Computed values

formula & space group & case & functional & remark & result & observed \\
\hline
ReFe$_2$ & P6$_3$/mmc, no. 194 & - & r²SCAN & doubtful: it includes the strain energy of another functional's geometry & formation energy 0.19 eV per atom & - \\
Ge$_4$SSe$_3$ & Pm, no. 6 & ε_[010] = +1%, uniaxial & PBE & - & electron effective mass 0.24 electron masses & - \\
Co & Fm-3m & - & SCAN & - & volume 10.7 Å³ per atom & volume 11.13 Å³/atom (291 K, diffraction) \\
NiAs-type manganese antimonide & - & ferromagnetic & AM05 & - & density of states within about 0.4 eV of the Fermi level 0.732 states/eV per atom; spin polarisation near the Fermi level -19.90 %; largest spin moment on one atom 3.092 μB & MnSb (P63/mmc): ordered moment 3.3 μB (powder, for Mn, 293 K, form factor extrapolated to H = 0, neutron diffraction) \\
HfZrVSe6 & P3m1 & - & BLYP & doubtful: it includes the strain energy of another functional's geometry & formation energy -0.78 eV per atom & - \\
YSc4InN6 & P4mm & - & PBE & doubtful: it includes the strain energy of another functional's geometry & formation energy -1.47 eV per atom & - \\
ZrTiCN & P4/mmm & - & PBEsol & - & formation energy -1.43 eV per atom & - \\
FeLa$_2$SiO$_6$ & P$\bar{1}$, no. 2 & - & r²SCAN & - & magnetic moment 0.00 μB per atom & - \\